| Compound | Space group | System | Theory | Remark | Result | observed |
|---|---|---|---|---|---|---|
| anatase-type ZrO₂ (001) | - | 8.1 Å thin film | HSE06@PBE | - | calculated smallest direct gap 5.330 eV | bulk ZrO2 (monoclinic, P21/c): smallest direct gap = 5.3 eV (electron energy loss spectroscopy) |
| WNb3S7Se | P3m1 | neutral W-on-Nb antisite (site 3 of 3), 36-atom cell | PBE+D3(BJ) | doubtful | DOS within ~0.4 eV of EF 0.494 states/eV per atom | - |
| 3R-MoS2 | R3m | sheet, 5 layers | PBE+D3(BJ) | doubtful | E_vac − E_VBM 4.97 eV | MoS2 (2H monolayer, P63/mmc): ionisation energy = 6.02 eV (monolayer, UPS) |
| GaIn₂Sb₃ (11-20) | P3m1 | 4.5 Å thin film | LDA | doubtful: it includes the strain energy of another functional's geometry | γ_surf 0.49 J m-2 | - |
| Th3Au4 | R-3 | neutral Au vacancy (site 3 of 3), 28-atom cell, Au-rich | r²SCAN | - | E_f 2.06 eV | - |
| Al₂CuMg | Cmcm | neutral aluminum vacancy (V(Al)), 32-atom cell, μi = μi(pure element) | PBEsol | - | E_f 1.73 eV | - |
| VNbC2 | R-3m | neutral O interstitial, 28-atom cell | revTPSS | - | DOS within ~0.4 eV of EF 0.418 states/eV per atom | - |
| Pt2GeSi | - | (001) film, about 7 Å thick (on the ordered crystal's own axes) | r2SCAN+rVV10 | - | work function φ 4.94 eV | - |
| 1T-Sc2CCl2 | P-3m1 | sheet, 1 layer | r2SCAN+rVV10 | - | calculated smallest direct gap 1.456 eV | - |
| InZn₂Sc₃O₈ | Cm | neutral zinc vacancy (V(Zn)) (site 1 of 2), 28-atom cell, μi = μi(pure element) | SevenNet-0+D3(BJ) (machine-learned potential) | - | E_f 5.77 eV | - |
| GaInS₂ | R3m | - | PBE+D3(BJ) | - | cell volume per atom 23.7 Å3/atom | - |
| t-HfO₂ (100) | - | 7.1 Å thin film | optB88-vdW | doubtful: it includes the strain energy of another functional's geometry | γ_surf 1.46 J m-2 | - |